r2SCAN+D4 gives H4F5Cl (space group Cm) a heat of formation of -1.4 eV/atom.

optB86b-vdW predicts that AuCuCl4 (space group C2/c) has a heat of formation of -0.5 eV/atom.

r2SCAN gives CdK2Ge2F12 (space group I-4) a heat of formation of -2.8 eV/atom.

r2SCAN gives Al2Sr10ClF25 (space group Fd-3m) a heat of formation of -4.1 eV/atom.

r2SCAN gives BaGeN2 (space group I-42d) a heat of formation of -0.6 eV/atom.

r2SCAN gives PbBa2NaH (space group P4/mmm) a heat of formation of -0.6 eV/atom.

r2SCAN+rVV10 gives MgRb2GeBr6 (space group Pc) a heat of formation of -1.5 eV/atom.

r2SCAN+rVV10 gives Na2SnO2 (space group P21/c) a heat of formation of -1.6 eV/atom.

r2SCAN predicts that Si2PH (space group Pnma) has a heat of formation of -0.1 eV/atom.

vdW-DF-cx gives SnMg2Cl6 (space group P-31m) a heat of formation of -1.7 eV/atom.

r2SCAN predicts that Y2LaGe (space group Cmcm) has a heat of formation of -0.6 eV/atom.

r2SCAN+rVV10 predicts that ZrCaAs (space group I4/mmm) has a heat of formation of -1.0 eV/atom.

PBE predicts that MgCa2Si3N6 (space group P1) has a heat of formation of -1.2 eV/atom.

As measured, Sr5Si3 (I4/mcm) has a formation enthalpy of -350 kJ/mol (powder, 298 K, Knudsen effusion mass spectrometry and weight loss). r2SCAN gives Sr5Si3 (space group I4/mcm) a heat of formation of -0.5 eV/atom.

r2SCAN predicts that Zn3Lu2P4 (space group P6_3/mmc) has a heat of formation of -1.0 eV/atom.

HSE06 gives GeSi2N4 (space group Fd-3m) a heat of formation of -0.7 eV/atom.

r2SCAN gives Co4YCaB4 (space group P4/mmm) a heat of formation of -0.4 eV/atom.

r2SCAN gives BiTh2 (space group I4/mmm) a heat of formation of -0.5 eV/atom.

r2SCAN+U predicts that chromium orthovanadate (space group Cmmm) has a heat of formation of -2.3 eV/atom.

HSE06 predicts that gallium antimonate (space group P2_12_12) has a heat of formation of -1.6 eV/atom.

r2SCAN gives Pt2Na3B (space group P4/mbm) a heat of formation of -0.3 eV/atom.

r2SCAN+D4 predicts that Bi2OS2 (space group P4/nmm) has a heat of formation of -0.8 eV/atom.

r2SCAN+rVV10 gives Hg2GeTe4 (space group I-4) a heat of formation of -0.1 eV/atom.

PBEsol gives PtRhSr2H6 (space group Fm-3m) a heat of formation of -0.6 eV/atom.